Simulation summary

With GGA-PBEsol, we obtain for HfMgF6 [Fm-3m, #225] a G_VRH of 38.17 GPa, an E_VRH of 98.54 GPa, an elastic stiffness coefficient c11 of 192.6 GPa, an elastic stiffness coefficient c12 of 21.51 GPa and an elastic stiffness coefficient c44 of 20.70 GPa.
With PET-OMat-S (machine-learned potential), we obtain for TaFeIr2 [I-4m2] (remark: not the ground state) a G_VRH of 125.6 GPa, an E_VRH of 310.8 GPa, an elastic stiffness coefficient c11 of 354.6 GPa, an elastic stiffness coefficient c12 of 190.9 GPa, an elastic stiffness coefficient c13 of 115.1 GPa and an elastic stiffness coefficient c33 of 266.4 GPa.
Calculations on SnIn2Au2Sb [R3m, #160] with PET-OMat-S (machine-learned potential) yield a G_VRH of 6.32 GPa, an E_VRH of 18.34 GPa, an elastic stiffness coefficient c11 of 73.77 GPa, an elastic stiffness coefficient c12 of 60.79 GPa, an elastic stiffness coefficient c13 of 53.45 GPa and an elastic stiffness coefficient c33 of 73.21 GPa.
With PET-OMat-S (machine-learned potential), we obtain for Hf2Mg2AsP3 [Pm, #6] a G_VRH of 49.86 GPa, an E_VRH of 125.4 GPa, a highest zone-center phonon frequency of the computed cell of 316.9 cm-1, an enthalpy of mixing ΔH_mix from the R-3m end members MgHfAs2 and MgHfP2 of 3.683 meV atom⁻¹, an isotropic Poisson ratio (VRH) of 0.257 and a polycrystalline longitudinal elastic wave velocity v_l of 4.977 km s⁻¹.
With MACE-MPA-0 (machine-learned potential), we obtain for GaInK2H4 [Amm2, #38] a G_VRH of 9.73 GPa, an E_VRH of 24.63 GPa, a highest zone-center phonon frequency of the computed cell of 1495 cm-1, an enthalpy of mixing ΔH_mix from the Cmcm end members KGaH2 and KInH2 of 8.322 meV atom⁻¹, an isotropic Poisson ratio (VRH) of 0.266 and a polycrystalline longitudinal elastic wave velocity v_l of 3.373 km s⁻¹.
Calculations on Ag2AlBS4 [I-4] with MACE-MPA-0 (machine-learned potential) yield a G_VRH of 22.60 GPa, an E_VRH of 61.40 GPa, an elastic stiffness coefficient c11 of 104.2 GPa, an elastic stiffness coefficient c12 of 60.75 GPa, an elastic stiffness coefficient c13 of 60.11 GPa and an elastic stiffness coefficient c33 of 85.43 GPa.
Calculations on MoNb4Si [Cmmm, #65] with PET-OMat-S (machine-learned potential) yield a G_VRH of 53.65 GPa, an E_VRH of 146.7 GPa, a highest zone-center phonon frequency of the computed cell of 295.6 cm-1, an enthalpy of mixing ΔH_mix from the Cmmm end members Nb5Si and Mo5Si of 7.238 meV atom⁻¹, an isotropic Poisson ratio (VRH) of 0.367 and a polycrystalline longitudinal elastic wave velocity v_l of 5.627 km s⁻¹.
Calculations on Sc3Zn2Ga [P4/mmm] with SevenNet-0 (machine-learned potential) yield a G_VRH of 13.05 GPa, an E_VRH of 36.97 GPa, an elastic stiffness coefficient c11 of 83.74 GPa, an elastic stiffness coefficient c12 of 70.29 GPa, an elastic stiffness coefficient c13 of 68.01 GPa and an elastic stiffness coefficient c33 of 82.26 GPa.
Calculations on ZnPd6Mo [P4/mmm, #123] with MACE-MPA-0 (machine-learned potential) yield a G_VRH of 77.09 GPa, an E_VRH of 201.8 GPa, an elastic stiffness coefficient c11 of 252.1 GPa, an elastic stiffness coefficient c12 of 144.6 GPa, an elastic stiffness coefficient c13 of 139.1 GPa and an elastic stiffness coefficient c33 of 234.7 GPa.
Calculations on LaBaTe2 [P4/mmm, #123] with MACE-MPA-0 (machine-learned potential) yield a G_VRH of 23.44 GPa, an E_VRH of 59.35 GPa, an elastic stiffness coefficient c11 of 69.75 GPa, an elastic stiffness coefficient c12 of 44.58 GPa, an elastic stiffness coefficient c13 of 10.41 GPa and an elastic stiffness coefficient c33 of 110.4 GPa.
Calculations on Cd6Se2TeS3 [P1] with PET-MAD-S 1.6 (machine-learned potential) yield a G_VRH of 14.86 GPa, an E_VRH of 40.64 GPa, an isotropic Poisson ratio (VRH) of 0.368, a polycrystalline longitudinal elastic wave velocity v_l of 3.687 km s⁻¹, a transverse sound velocity v_t of the polycrystalline aggregate of 1.686 km s⁻¹ and a Debye characteristic temperature from elastic data of 186.4 K.
With PBE0, we obtain for BeK2Rb2AsP [R3m, #160] a G_VRH of 6.21 GPa, an E_VRH of 16.59 GPa, a highest zone-center phonon frequency of the computed cell of 834.9 cm-1, an enthalpy of mixing ΔH_mix from the R-3m end members Rb2K2BeAs2 and Rb2K2BeP2 of 0.439 meV atom⁻¹, an isotropic Poisson ratio (VRH) of 0.335 and a polycrystalline longitudinal elastic wave velocity v_l of 3.215 km s⁻¹.
Calculations on CuPd2Mg [Fm-3m, #225] with MACE-MPA-0 (machine-learned potential) yield a G_VRH of 33.90 GPa, an E_VRH of 92.66 GPa, an elastic stiffness coefficient c11 of 128.0 GPa, an elastic stiffness coefficient c12 of 109.6 GPa, an elastic stiffness coefficient c44 of 74.56 GPa and an isotropic Poisson ratio (VRH) of 0.367.
Calculations on Ta2AlCo5 [C222] with PET-OMat-S (machine-learned potential) yield a G_VRH of 41.18 GPa, an E_VRH of 115.7 GPa, a highest zone-center phonon frequency of the computed cell of 369.8 cm-1, an enthalpy of mixing ΔH_mix from the I4/mmm end members TaAl3 and TaCo3 of -43.51 meV atom⁻¹, an isotropic Poisson ratio (VRH) of 0.404 and a polycrystalline longitudinal elastic wave velocity v_l of 4.781 km s⁻¹.
Calculations on GaIr2Zr [P4/mmm, #123] with MACE-MPA-0 (machine-learned potential) yield a G_VRH of 75.34 GPa, an E_VRH of 201.0 GPa, an elastic stiffness coefficient c11 of 303.5 GPa, an elastic stiffness coefficient c12 of 165.5 GPa, an elastic stiffness coefficient c13 of 164.2 GPa and an elastic stiffness coefficient c33 of 236.8 GPa.
With PET-OMat-S (machine-learned potential), we obtain for half-Heusler PtHfGe a G_VRH of 57.34 GPa, an E_VRH of 152.5 GPa, an elastic stiffness coefficient c11 of 204.1 GPa, an elastic stiffness coefficient c12 of 121.9 GPa, an elastic stiffness coefficient c44 of 71.70 GPa and an isotropic Poisson ratio (VRH) of 0.330.
With GGA-PBEsol, we obtain for Hf4Ge4Se3S [I4mm, #107] a G_VRH of 82.37 GPa, an E_VRH of 202.7 GPa, a highest zone-center phonon frequency of the computed cell of 260.7 cm-1, an enthalpy of mixing ΔH_mix from the P4/nmm end members HfGeSe and HfGeS of 9.561 meV atom⁻¹, an isotropic Poisson ratio (VRH) of 0.230 and a polycrystalline longitudinal elastic wave velocity v_l of 4.899 km s⁻¹.
Calculations on NiCu2SiS3Te [Cm, #8] with PET-OMat-S (machine-learned potential) yield a G_VRH of 26.58 GPa, an E_VRH of 71.08 GPa, an isotropic Poisson ratio (VRH) of 0.337, a polycrystalline longitudinal elastic wave velocity v_l of 4.761 km s⁻¹, a transverse sound velocity v_t of the polycrystalline aggregate of 2.360 km s⁻¹ and a Debye characteristic temperature from elastic data of 295.3 K.
Calculations on SnIrHfLi [F-43m, #216] with PET-MAD-S 1.6+D3(BJ) (machine-learned potential) yield a G_VRH of 60.69 GPa, an E_VRH of 159.3 GPa, an elastic stiffness coefficient c11 of 189.7 GPa, an elastic stiffness coefficient c12 of 117.5 GPa, an elastic stiffness coefficient c44 of 86.01 GPa and an isotropic Poisson ratio (VRH) of 0.312.
With rVV10, we obtain for W2Se3Te [P-6m2] a G_VRH of 32.70 GPa, an E_VRH of 80.18 GPa, an elastic stiffness coefficient c11 of 162.6 GPa, an elastic stiffness coefficient c12 of 33.99 GPa and an elastic stiffness coefficient c13 of 14.04 GPa.
With MACE-MPA-0 (machine-learned potential), we obtain for Mo3W4 [R-3m, #166] a G_VRH of 139.0 GPa, an E_VRH of 367.5 GPa, an elastic stiffness coefficient c11 of 520.4 GPa, an elastic stiffness coefficient c12 of 244.1 GPa, an elastic stiffness coefficient c13 of 263.7 GPa and an elastic stiffness coefficient c33 of 510.6 GPa.
Calculations on Fe8Co3Ni [C2/m] with SevenNet-l3i5 (machine-learned potential) yield a G_VRH of 82.23 GPa, an E_VRH of 223.4 GPa, a highest zone-center phonon frequency of the computed cell of 302.1 cm-1, an isotropic Poisson ratio (VRH) of 0.358, a polycrystalline longitudinal elastic wave velocity v_l of 6.777 km s⁻¹ and a transverse sound velocity v_t of the polycrystalline aggregate of 3.183 km s⁻¹.
In the lab, ScB2 (P6/mmm) shows a Young's modulus of 480 GPa (experiment quoted from Levchenko et al.). Calculations on AlB2-type ScB2 [P6/mmm] with PET-OMAD-S (machine-learned potential) yield a G_VRH of 181.2 GPa, an E_VRH of 405.7 GPa, an elastic stiffness coefficient c11 of 472.1 GPa, an elastic stiffness coefficient c12 of 53.68 GPa, an elastic stiffness coefficient c13 of 60.24 GPa and an elastic stiffness coefficient c33 of 328.6 GPa.
Calculations on Ba2AuN [R-3m] with GGA-PBEsol yield a G_VRH of 18.64 GPa, an E_VRH of 48.82 GPa, an elastic stiffness coefficient c11 of 61.47 GPa, an elastic stiffness coefficient c12 of 30.22 GPa and an elastic stiffness coefficient c13 of 30.49 GPa.